Simulation summary

Calculations on La5Sn3 (P63/mcm) (spin-unpolarized) with DFT (r2SCAN) yield a bulk modulus B of 48 GPa.

With DFT (r2SCAN), we obtain for La2AgAuCd (Cmmm) a bulk modulus B of 62 GPa.

Calculations on CaMn6GaGe5 (P-6m2) with DFT (r2SCAN) yield a bulk modulus B of 67 GPa.

With DFT (r2SCAN), we obtain for CaInF5 (C2/c) a bulk modulus B of 101 GPa.

With r2SCAN+U, we obtain for YTi2O5 (Pmn21) a bulk modulus B of 103 GPa.

With DFT (r2SCAN), we obtain for V3WIr4 (Cmmm) a bulk modulus B of 305 GPa.

Calculations on zinc-blende BP (F-43m) with r2SCAN+U+rVV10 yield a bulk modulus B of 171 GPa. Measurements on it find a bulk modulus of 172 GPa.

Calculations on chalcopyrite AGSe (I-42d) with DFT (r2SCAN) yield a bulk modulus B of 58 GPa. Measurements on AgGaSe2 (I-42d) find a bulk modulus of 54.8 GPa (chalcopyrite).

Calculations on ordered Sb2Se2.25S0.75 (P-1) with r2SCAN+rVV10 yield a bulk modulus B of 26 GPa.

Calculations on ScO2H (R-3m) with DFT (r2SCAN) yield a bulk modulus B of 169 GPa. Experiment gives ScO2H (Pnma) a bulk modulus of 101 GPa (powder, in situ X-ray diffraction to 4.12 GPa).

Calculations on Ba2P7Cl (P21/m) with DFT (r2SCAN) yield a bulk modulus B of 30 GPa.

With DFT (r2SCAN), we obtain for Ir3Si2 (P-3m1) a bulk modulus B of 264 GPa.

With r2SCAN+rVV10, we obtain for RbInTe2 (R-3m) a bulk modulus B of 32 GPa.

Calculations on silver bismuth telluride (AgBiTe2) (R-3m) with r2SCAN+rVV10 yield a bulk modulus B of 56 GPa.

Calculations on Mn3B2 (P4/mbm) with DFT (r2SCAN) yield a bulk modulus B of 248 GPa.

Calculations on Ba2NiZn (R3m) with r2SCAN+rVV10 yield a bulk modulus B of 18 GPa.

With r2SCAN+rVV10, we obtain for AgGa(SeO4)2 (R-3) a bulk modulus B of 54 GPa.

With r2SCAN+rVV10, we obtain for CsPr2Ag3Te5 (Cmcm) a bulk modulus B of 36 GPa.

Calculations on ordered Ta0.5Nb0.5O2 (P21) with DFT (r2SCAN) yield a bulk modulus B of 242 GPa.

With r2SCAN+U, we obtain for β-VTeO4 (P21/c) a bulk modulus B of 37 GPa.

With r2SCAN+rVV10, we obtain for CsSmMnSe3 (Cmcm) a bulk modulus B of 27 GPa.

With DFT (r2SCAN), we obtain for Hf6N5 (C2/m) a bulk modulus B of 250 GPa.

With r2SCAN+rVV10, we obtain for K2Pb2O3 (I213) a bulk modulus B of 28 GPa.

Calculations on Pt3Si (C2/m) with DFT (r2SCAN) yield a bulk modulus B of 219 GPa.